First-principles data

Compound; Space group; Case; experiment; Method; Average volume per atom [Å3/atom]
ordered Sn0.5Si0.5C; No. 156; P3m1 order with 25% unlike pairs; -; PBEsol; 13.1
δ-WN; P-6m2; -1% biaxial strain in the (0001) plane; unstrained WN (P-6m2): volume = 10.23 Å³/atom (diffraction); PET-MAD-S 1.6 (machine-learned potential); 10.0
Al2As2GaSb; No. 119; -; -; PBE; 25.8
ordered Hf0.5Ti0.5VO4; No. 21; -; -; PBEsol; 11.6
barium titanate; No. 38; -; volume = 12.87 Å³/atom (diffraction); SevenNet-l3i5 (machine-learned potential); 13.6
Pt2AgCuAl12; P3m1; at 20 GPa; -; r²SCAN; 14.1
RuSi2; No. 225; -; -; PW91; 15.3
Ga2Al3Sb5; R3m; -; -; r²SCAN; 29.3
MnB2; P6/mmm; at 10 GPa; MnB2 (P6/mmm) at ambient pressure: volume = 7.93 Å³/atom (diffraction); PET-OMat-S (machine-learned potential); 7.2
NiW3; No. 225; -; -; SevenNet-0 (machine-learned potential); 15.0
BN3Sc2; No. 186; -; -; r²SCAN; 11.9
CaMg14Nb; No. 187; +0.8% biaxial strain in the (0001) plane; -; PET-OMat-S (machine-learned potential); 23.4
C3NTi4; No. 166; -1.5% biaxial strain in the (0001) plane; -; PBE; 9.8
MnPd; No. 123; -; volume = 14.84 Å³/atom (diffraction); PBEsol; 13.9
rutile SnO2; P42/mnm; -; volume = 11.91 Å³/atom (diffraction); LAK; 12.2
CuCo3; P4/mmm; -; -; PBE; 11.3
LaScAl2O6; R32; -; -; PBEsol; 10.2
I2Mg4NSb; No. 119; -; -; PBEsol; 23.3
ilmenite cadmium metastannate; -; -; -; PBE+D3(BJ); 13.4
B4Co2Mo; No. 71; +1.5% biaxial strain in the (010) plane; unstrained B4Co2Mo (Immm): volume = 8.34 Å³/atom (diffraction); vdW-DF-cx; 8.3
Ge2Si6TaTi2V; No. 5; -1% uniaxial strain along [010]; -; PBEsol; 13.9
C3Si2Ta; No. 156; -0.8% biaxial strain in the (0001) plane; -; PBEsol; 11.4
FGaHfN2; No. 187; -; -; PET-MAD-S 1.6 (machine-learned potential); 12.0
SSeSn; No. 8; -2% biaxial strain in the (001) plane; -; PBE+D3(BJ); 23.5